Computed values

monoclinic manganese vanadium oxide MnV₂O₇ (C2)
functional: r2SCAN+U
largest atomic moment: 2.52 μB
magnetisation: 0.00 T
lead of parallel spins over the best other order: -2 meV per magnetic atom

LuScCo2Ni2 (Imm2), (101) surface
functional: RPBE
adsorption energy of N by RPBE: -1.05 eV

0.5 µm of GaAs, doped to 2e15 cm⁻³
functional: VASP (mBJ)
remark: an upper limit
log10 of the tunnelling current at breakdown: -20 A/cm²

Al-doped 4H-SiC (10^20.5 cm⁻³) grown at 2200 °C with an anion share of 0.8
functional: VASP (PBEsol)
log10 of the holes per cm³: 20.50
acceptor level: 0.160 eV
log10 of the solubility per cm³: 20.68
supersaturation: -0.176 eV

Zn2ThGe4O12 (R-3)
functional: DFT-r2SCAN
magnetic moment: 0.00 μB/atom

HfO2: monoclinic HfO2 with 1 Ag, 2 N and 1 H added, and 3 O removed, structure 1dc69f
functional: DFT-r2SCAN
energy from the start: -0.23 eV

monoclinic ordered RhGe₀.₅Si₀.₅ (P2₁/m)
functional: DFT-r2SCAN
formation energy: -0.70 eV/atom

triclinic ordered ZnPSe₀.₅S₂.₅ (P1̄)
functional: HSE06+D3
formation energy: -0.51 eV/atom

CdTe grown at 1000 °C (anion share 0.3) with Li at a doping level of 10^18.3 cm⁻³
functional: our DFT code (r2SCAN)
remark: in holes, at the solubility limit
log10 of the doping limit per cm³: 19.10

GaN: GaN with 1 Al and 2 H added, and 1 Ga removed, in charge state +2, structure c8a7fa
functional: DFT-r2SCAN
energy from the start: -0.33 eV

rhombohedral Na₃SiHS₃ (R3m)
functional: DFT-r2SCAN
magnetic moment: 0.00 μB/atom

alpha-PbO2-type tin(IV) oxide
functional: DFT-HSE06
calculated band gap: 3.21 eV
lab value: SnO2 (Pbcn): band gap 3.74 eV (film, optical transmission)